| Formula | Space group | System | Method | Remark | Result | measured |
|---|---|---|---|---|---|---|
| Fe | Fm-3m, no. 225 | without spin polarization | DFT (PBE) | - | volume 10.3 A^3/atom | Fe (Fm-3m): volume 11.58 Å³/atom (diffraction) |
| In3GaO6 | R3 | +2.4% biaxial strain in the (11-20) plane | DFT (PBEsol) | - | total energy per atom referenced to zero strain 10.33 meV/atom; avg. in-plane stress (+ = tension) 5.609 GPa | - |
| YbMg2SbBi | P3m1, no. 156 | -0.75% uniaxial strain parallel to [0001] | SevenNet-l3i5 (machine-learned potential) | - | total energy per atom referenced to zero strain 0.244 meV/atom; σ (uniaxial, tension positive) -0.345 GPa | - |
| hexagonal CdSe | - | - | DFT (r2SCAN) | - | volume 28.9 A^3/atom | volume 28.05 Å³/atom (diffraction) |
| TiSiO4 | Cmmm, no. 65 | - | hybrid DFT (HSE06) | - | calculated band gap 2.60 eV | - |
| La2PbS4 | I-42d, no. 122 | ε_biax = -2.4% in the (110) plane, all other strains zero | DFT (PBEsol) | - | calculated band gap 2.07 eV | - |
| BiI | Pm-3m | - | PET-OMAD-S (machine-learned potential) | doubtful: it includes the strain energy of another functional's geometry | total energy with respect to the C2/m structure 458.0 meV/atom | - |
| ordered Cd0.6Hg0.4S0.4Te0.6 | Cm, no. 8 | biaxial ε_∥ = +1.5%, (001) plane | PET-OMat-S (machine-learned potential) | - | total energy per atom referenced to zero strain 1.856 meV/atom; avg. in-plane stress (+ = tension) 0.602 GPa | - |
| ZrHf2Nb2N5 | Imm2, no. 44 | at the lattice parameters of ZrRu2Nb2N5 | DFT (LDA) | - | density of electronic states g(E) within roughly 0.2 eV on either side of the Fermi level 0.384 states/eV per atom | - |
| La2Ir2Ga3Sb3 | Cm, no. 8 | - | PET-MAD-S 1.6 (machine-learned potential) | - | volume 22.8 A^3/atom | - |
| MnCoPt3Ni3 | P-4m2 | - | DFT (PBEsol) | - | unit-cell edge length a 3.680 Å; unit-cell edge length c 7.433 Å; crystal density 14.44 g/cm^3; nearest-neighbor distance averaged over all atoms 2.553 Å | - |
| CuCdO2 | P4/nmm, no. 129 | - | DFT (PBEsol) | - | volume 13.6 A^3/atom | - |
| Al5InAs3P3 | P1, no. 1 | +3.6% uniaxial strain parallel to [100] | GFN1-xTB (tight binding) | - | volume 22.5 A^3/atom | - |
| CrSb2 | Fdd2 | - | DFT (PBE) | - | density of electronic states g(E) within roughly 0.4 eV on either side of the Fermi level 0.324 states/eV per atom; largest atomic spin magnetic moment 2.631 μ_B | CrSb2 (orthorhombic marcasite, Pnnm): ordered moment 1.9 μB (for Cr, neutron diffraction) |
| hexagonal Na3Sb | P6_3/mmc, no. 194 | biaxial ε_∥ = -2.4%, (11-20) plane | DFT (PBEsol) | - | out-of-plane strain normal to (11-20) 1.066 % | - |
| AgS | I4_1/acd, no. 142 | - | PET-OMat-S (machine-learned potential) | - | volume 20.1 A^3/atom | - |
| rock salt SnP | Fm-3m, no. 225 | -4.5% [001] uniaxial strain, lateral dimensions fixed | DFT (PBEsol) | - | calculated band gap 0.00 eV | - |
| GaAl2Sb3 | I-4m2, no. 119 | +0.5% uniaxial strain parallel to [001] | DFT (r2SCAN) | - | hole eff. mass (directional harmonic avg.) 0.157 mₑ | - |
| hcp Cd | P6_3/mmc, no. 194 | biaxial ε_∥ = +2%, (0001) plane | DFT (r2SCAN) | - | volume 22.2 A^3/atom | unstrained Cd (P63/mmc): volume 21.59 Å³/atom (diffraction) |
| hexagonal GaP | - | biaxial ε_∥ = +0.75%, (0001) plane | DFT (PBEsol) | doubtful | static dielectric constant ε_0 12.4 | unstrained GaP (zincblende, F-43m): static permittivity 11.1 (298 K) |
| hcp La | - | biaxial ε_∥ = +1.6%, (0001) plane | BLYP | - | volume 41.3 A^3/atom | unstrained La (Fm-3m): volume 37.03 Å³/atom (diffraction) |
| GeSiN2O | Cm, no. 8 | ε_biax = -2.25% in the (100) plane, all other strains zero | DFT (PBEsol) | - | static dielectric constant ε_0 6.9 | - |
| HfZr4C2N3 | R-3m, no. 166 | - | PET-OMat-S (machine-learned potential) | - | volume 12.4 A^3/atom | - |
| TiTaNbC3 | P-3m1, no. 164 | - | DFT (PBEsol) | - | unit-cell edge length a 3.114 Å; unit-cell edge length c 15.21 Å; crystal density 9.299 g/cm^3; nearest-neighbor distance averaged over all atoms 2.191 Å; minimum first-shell distance around Ti 2.167 Å; largest Ti–ligand distance in the first coordination shell 2.190 Å | - |